DFT results

Calculations on Zn7S6Se [Imm2] (-0.5% biaxial strain in the (001) plane) with LDA yield an electron effective mass m* of 0.16 m_0. With PBEsol, we obtain for W2MoSi6 [#21] (shear strain of +1.5% between the [001] and [010] directions) a ΔE vs. the undeformed cell of 1.381 meV/atom and a shearing stress (τ) of 2.213 GPa. Calculations on Ba2LiScO4 [#123] with PBEsol yield a calculated Eg^dir of 1.865 eV. Calculations on Mn3GaN [#123] (+1.5% (001) biaxial strain) with PBEsol (remark: not the ground state) yield an out-of-plane strain normal to (001) of -0.663 %. Calculations on LiFeGeO4 [#180] with PBE+U yield a maximum atom-resolved spin moment of 4.260 μ_B. Calculations on Li2H2OS [#6] with PBE yield a formation energy per atom of -1.07 eV/atom. With r2SCAN, we obtain for BiOF [#70] a cell volume per atom of 15.6 Å^3/atom. In experiments on BiOF (P4/nmm), the volume is 14.66 Å³/atom (diffraction). With PBE+U, we obtain for Tl2MnF6 [#136] a cell volume per atom of 17.4 Å^3/atom. Calculations on InNaSe [#123] with PBE yield an incompressibility of 19 GPa. With PET-OMat-S (machine-learned potential), we obtain for PtNi3Cu2Al4 [#156] an arithmetic mean of the Voigt and Reuss shear moduli of 44.96 GPa, an aggregate Young's modulus Y (VRH) of 121.7 GPa, a C11 of 200.6 GPa, a C12 of 123.4 GPa, a C13 of 83.92 GPa and a C33 of 263.3 GPa. With r2SCAN, we obtain for Mo2Ru3 [#164] (10 GPa) a unit cell dimension a of 2.703 Å, a c-axis length of 22.21 Å, a mass density of 11.70 g cm⁻³, an average nearest-neighbour interatomic distance of 2.648 Å, a shortest bond length from Mo to its first coordination sphere of 2.673 Å and a first-shell Mo bond distance (max.) of 2.900 Å. Calculations on CsGaSeTe [#69] with PBE yield a harmonic mean of the directional hole effective masses of 0.534 m_0. With PBE, we obtain for Tb4SmMn2Bi [#140] a unit cell dimension a of 7.834 Å and a c-axis length of 13.93 Å. Calculations on beta-pyrochlore CsW2O6 (+3% (001) biaxial strain) with PBE (remark: doubtful: the average over energy may be far from the value at the Fermi level itself, and can even change the other way) yield a D(E) averaged from about 0.4 eV below to about 0.4 eV above EF of 0.502 states/eV per atom. Calculations on Al3PAs2 [#44] (+1% axial strain in the [010] direction) with PBEsol yield a harmonic mean of the directional hole effective masses of 0.269 m_0, a ΔE vs. the undeformed cell of 0.746 meV/atom and a uniaxial stress σ (positive in tension) of 1.083 GPa. With PBEsol, we obtain for CsRbNiF6 [#216] a formation energy per atom of -2.25 eV/atom. With PBEsol, we obtain for BaPbP [P-6m2] a frequency of the lowest Γ-point optical mode (negative values denote imaginary frequencies) of 62.30 1/cm. Calculations on HfTi3CN3 [#38] with PBEsol yield a calculated bandgap of 0.00 eV. Calculations on ordered AlP0.5As0.5 [#31] with r2SCAN (remark: doubtful) yield an electron effective mass m* of 0.32 m_0. Calculations on In3GaP3As [#160] (+2% (0001) biaxial strain) with BLYP (remark: doubtful: the gap is so narrow that the bands may be crossed or inverted) yield a calculated Eg^dir of 0.076 eV. Calculations on SrFe2ZrO6 [#155] with PBEsol yield a cell volume per atom of 10.6 Å^3/atom. Calculations on Sn2GeSi [Pmm2] (-2% biaxial strain in the (001) plane) with LDA yield a frequency of the lowest Γ-point optical mode (negative values denote imaginary frequencies) of 44.74 1/cm. Calculations on Sc2InN3 [#164] (-1% (10-10) biaxial strain) with PBEsol (remark: without LO-TO splitting) yield a top zone-centre optical mode of 639 1/cm. With PET-MAD-S 1.6 (machine-learned potential), we obtain for InGa3Al2Sb6 [Cm] (remark: without LO-TO splitting) a top zone-centre optical mode of 318 1/cm.